Calculations on ordered LiBeP$_{0.5}$Sb$_{0.5}$ (space group P4mm) with DFT-HSE06 yield a calculated band gap of 1.2 eV.
Calculations on PbSeS (space group Ima2) with DFT (LDA) yield a calculated band gap of 0.0 eV.
With DFT-HSE06, we obtain for ordered RbBr$_{0.5}$I$_{0.5}$ (space group R$\bar{3}$m) a calculated band gap of 4.8 eV.
With DFT-HSE06, we obtain for ordered ScTe$_{0.5}$Se$_{0.5}$ (space group P$\bar{6}$m2) (+4.5% uniaxial strain along [0001]) a calculated band gap of 0.0 eV.
Calculations on AgCdIrH$_6$ (space group F$\bar{4}$3m) with DFT-HSE06 yield a calculated band gap of 3.5 eV.
With r²SCAN+rVV10, we obtain for InGa5As6 (space group P31m) (-1.5% uniaxial strain along [11-20]) a calculated band gap of 0.6 eV.
With DFT-PBEsol, we obtain for BaAgIBr$_2$ (space group C2/m) a calculated band gap of 2.5 eV.
With DFT-HSE06, we obtain for HGaO$_2$ (space group Cmc2$_1$) a calculated band gap of 5.2 eV. Experiment gives HGaO2 (Pnma) a band gap of 4.9 eV (nanostructure, UV-vis absorption).
Calculations on Pb$_5$Si$_7$ (space group P3m1) with HISS yield a calculated band gap of 0.0 eV.
Calculations on VIr (space group I4$_1$/amd) with DFT-HSE06 yield a calculated band gap of 0.0 eV.
Calculations on ZrIrAl (space group P6$_3$/mmc) with DFT-HSE06 yield a calculated band gap of 0.0 eV.
Calculations on Ba$_3$In$_2$O$_5$Se (space group P4/mmm) with DFT-HSE06 yield a calculated band gap of 1.4 eV.
Calculations on LaTeI (space group P4/nmm) with QSGW yield a calculated band gap of 1.6 eV.
With DFT-PBEsol, we obtain for CsPbCO$_3$F (space group P$\bar{6}$m2) a calculated band gap of 3.4 eV. When CsPbCO3F (P-6m2) is measured, the band gap is 4.1 eV (experimental value quoted from Tran et al. 2014).
With DFT-HSE06, we obtain for NiAsSe (space group Pmn2$_1$) a calculated band gap of 0.0 eV.
Calculations on TiSn$_3$Te$_8$ (space group P2/m) with HSE12 yield a calculated band gap of 0.0 eV.